Computed values

HfTi3Si2C6 (P3m1) by MACE-MPA-0 (machine-learned potential) -> elastic constant C44 35.44 GPa, Poisson's ratio (Hill average) 0.363, longitudinal speed of sound in a polycrystal 6.527 km/s, transverse speed of sound in a polycrystal 3.030 km/s, elastic Debye temperature 435.4 K
AsTe$_2$ (C2/m, No. 12), -3% uniaxial strain parallel to [100] by HSE06+D3(BJ) (remark: doubtful: the k-points may have missed a band edge, or a crossing of bands) -> calculated band gap 0.40 eV
CuMoSe$_4$ (P$\bar{1}$, No. 2) by PBEsol+DMFT -> largest lasting moment of a d shell in the paramagnet 0.230 μB, largest instantaneous moment of a d shell 1.802 μB, mass enhancement of the quasiparticles 1.125
Hg2Zn3S4Te (R3m) by PET-OMAD-S (machine-learned potential) -> volume 23.0 Å³/atom
AuMnZrS$_4$ (Imma, No. 74) by mBEEF (remark: doubtful: it includes the strain energy of another functional's geometry) -> formation energy -0.96 eV/atom
D023 MnPd3 (I4/mmm), +2% biaxial strain in the (100) plane, other dimensions held by DFT-PBEsol -> density of states within about 0.2 eV of the Fermi level 0.930 states/eV per atom, spin polarisation near the Fermi level -2.53 %, largest spin moment on one atom 3.925 μB, energy relative to the unstrained cell 12.28 meV/atom, mean in-plane stress, positive in tension 6.664 GPa [observed: unstrained MnPd3 (tetragonal, I4/mmm): ordered moment 4.1 μB (for Mn, 77 K)]
ZrTa$_3$Ga$_2$ (Fmm2, No. 42) by DFT (r2SCAN) -> formation energy -0.35 eV/atom
CoPdNi2Si4 (Pm), +3% biaxial strain in the (001) plane, other dimensions held by DFT-PBEsol -> density of states within about 0.2 eV of the Fermi level 0.283 states/eV per atom, energy relative to the unstrained cell 26.83 meV/atom, mean in-plane stress, positive in tension 11.16 GPa
PbRuO$_3$ (P2$_1$/m, No. 11), under an applied pressure of 2 GPa by mBJ -> calculated band gap 0.63 eV
LaPdCuZn (R3m, No. 160) by hybrid DFT (HSE06) -> calculated band gap 0.00 eV
MgCdZn2O4 (Pm) by DFT-PBEsol -> formation energy -1.66 eV/atom
C$_7$H$_6$N$_4$O (P$\bar{1}$, No. 2) by HSE06+D3 -> density 1.414 g/cm³, mean distance to the nearest neighbour 1.206 Å, lattice constant a 4.200 Å, lattice constant b 8.064 Å, lattice constant c 11.75 Å, mean distance from the O site to its 2 nearest neighbours 1.367 Å
rhombohedral BFO (R3c, No. 161), (11$\bar{2}$0)-plane biaxial strain: -2% by hybrid DFT (HSE06) -> calculated band gap 3.42 eV
WTi$_2$S$_6$ (P$\bar{3}$1m, No. 162) by DFT-PBEsol -> formation energy -0.97 eV/atom
Fe$_2$AlB$_2$ MAB phase, shear strain of +5.4% between the [100] and [001] directions by TASK -> density of states within about 0.2 eV of the Fermi level 0.220 states/eV per atom, spin polarisation near the Fermi level -7.92 %, largest spin moment on one atom 1.734 μB [observed: unstrained Fe2AlB2 (Cmmm): ordered moment 1.22 μB (for Fe, 5 K, SQUID saturation magnetization per Fe atom)]
PdAlSn (P4mm, No. 99), under an applied pressure of 4 GPa by DFT-PBEsol -> volume 17.3 Å³/atom
Rb$_2$AuCuSe$_2$ (C2/m, No. 12) by PET-OMAD-S+D3(BJ) (machine-learned potential) -> shear modulus (Hill average) 5.93 GPa, Young's modulus (Hill average) 16.23 GPa, Poisson's ratio (Hill average) 0.370, longitudinal speed of sound in a polycrystal 2.321 km/s, transverse speed of sound in a polycrystal 1.054 km/s, elastic Debye temperature 113.1 K
K$_4$Ag$_3$AuZr$_2$S$_8$ (C2, No. 5), +1.6% uniaxial strain parallel to [001] by DFT-PBEsol -> volume 25.4 Å³/atom
TaNbGe (P$\bar{6}$2m, No. 189) by PET-OMat-S (machine-learned potential) -> formation energy -0.32 eV/atom
CdHg$_4$Te$_5$ (I$\bar{4}$, No. 82) by hybrid DFT (HSE06) -> calculated smallest direct gap 0.203 eV [observed: Hg0.8Cd0.2Te (alloy, F-43m): band gap 0.16 eV (298 K, optical absorption)]
Ca$_6$Cd$_2$N (Fm$\bar{3}$m, No. 225) by PET-OMat-S (machine-learned potential) -> lowest optical phonon at the zone centre (negative if imaginary) -34.00 cm⁻¹
Ru$_2$CoAl$_2$ (I4/mmm, No. 139) by DFT (r2SCAN) -> lattice constant a 3.080 Å, lattice constant c 14.03 Å, density 7.863 g/cm³, mean distance to the nearest neighbour 2.530 Å
Mg$_2$GeS$_4$ (P$\bar{3}$m1, No. 164) by hybrid DFT (HSE06) -> electron effective mass 0.28 m_e
Pt$_3$Mn$_4$ (R3, No. 146), under an applied pressure of 5 GPa by DFT-PBEsol (remark: not the ground state; doubtful: the cells may be in different spin or electronic states, so their differences needn't come from the stated change) -> lattice constant a 6.967 Å, lattice constant c 6.587 Å, density 14.48 g/cm³, mean distance to the nearest neighbour 2.592 Å, shortest distance from Pt to its first shell of neighbours 2.586 Å, longest distance from Pt to its first shell of neighbours 2.756 Å
InAl5As4P2 (P3m1) by hybrid DFT (HSE06) (remark: doubtful: it includes the strain energy of another functional's geometry) -> formation energy -0.59 eV/atom
CoPtAs (P4/nmm, No. 129) by MACE-MPA-0 (machine-learned potential) -> formation energy -0.19 eV/atom
Ni$_6$Pd$_2$Sn$_3$Sb (Pmm2, No. 25), +1% uniaxial strain parallel to [001] by SevenNet-l3i5 (machine-learned potential) -> energy relative to the unstrained cell 0.574 meV/atom, uniaxial stress, positive in tension 1.134 GPa
LuAg$_2$ (P6/mmm, No. 191), using the LuIn$_2$ cell parameters by DFT (LDA) -> density of states within about 0.2 eV of the Fermi level 0.748 states/eV per atom, mean Fermi velocity 5.308 10⁵ m/s
manganese tetraboride (Pnnm, No. 58), -1.5% uniaxial strain parallel to [001] by DFT (r2SCAN) -> density of states within about 0.2 eV of the Fermi level 0.140 states/eV per atom, spin polarisation near the Fermi level 11.22 %, largest spin moment on one atom 0.734 μB
SiSn (P6$_3$mc, No. 186), (0001)-plane biaxial strain: +1% by DFT-PBEsol -> volume 27.3 Å³/atom
Cr$_3$Au$_5$ (Cmmm, No. 65), under biaxial strain of +3% in the (001) plane, other dimensions fixed by DFT-PBEsol (remark: not the ground state) -> density of states within about 0.2 eV of the Fermi level 0.741 states/eV per atom, spin polarisation near the Fermi level 48.67 %, largest spin moment on one atom 3.656 μB, energy relative to the unstrained cell 24.45 meV/atom, mean in-plane stress, positive in tension 7.659 GPa
magnesium gallium oxide (Pnma, No. 62) by DFT (r2SCAN) -> hole mass (harmonic mean over directions) 2.654 m_e